Calculated properties

formula	symmetry	system	expt.	theory	remark	result
BAl4As4Sb	I-4m2	-	-	HSE	-	calculated min. direct gap 1.056 eV
Ag9Zn2	C2/m	-	-	MACE-MPA-0 (machine-learned potential)	-	cell volume per atom 17.4 Å³/atom
ZrSi3C4	Amm2	-	-	sX-LDA	-	calculated min. direct gap 2.188 eV; harmonic average of the effective mass of holes over crystal directions 1.192 m₀
CoNi3Ge2	P4mm	+1.6% isotropic strain within the (001) plane	-	r²SCAN	-	lattice strain Δd/d0 of the (001) planes -1.456 %
In2PbC	P63/mmc	-	-	BEEF-vdW	-	formation energy per atom 0.66 eV/atom
α-MoO3	Pnma	+2.4% isotropic strain within the (010) plane	unstrained MoO3 (Pnma): band gap = 2.8 eV (powder, diffuse reflectance)	AK13	-	calculated Eg 2.60 eV
InBPSb	P2221	-	-	SCAN	doubtful	D(E) averaged from about 0.2 eV below to about 0.2 eV above EF 0.435 states/eV per atom
SnH2Br2	C2/c	-	-	r²SCAN+D3(BJ)	-	average nearest-neighbor distance at the 2-coordinate Sn site 1.685 Å
BaMoF6	R-3	-	-	r²SCAN	-	spin polarization ratio near the Fermi energy 100 %; largest atomic spin magnetic moment 1.742 μB
Ni2Ge	P-62m	-	Ni2Ge (Pnma): formation enthalpy = -26.3 kcal/mol, or -0.38 eV/atom (298 K)	r²SCAN	-	formation energy per atom -0.25 eV/atom
AsS2	C2/m	-	-	PBEsol+D3	-	calculated Eg 0.85 eV
ferberite (FeWO4)	P2/c	+0.75% isotropic strain within the (001) plane	unstrained FeWO4 (P2/c): ordered moment = 4.75 μB (for Fe, 30 K, neutron powder diffraction)	MVS	-	D(E) averaged from about 0.4 eV below to about 0.4 eV above EF 0.456 states/eV per atom; spin polarization ratio near the Fermi energy -99.69 %; largest atomic spin magnetic moment 3.772 μB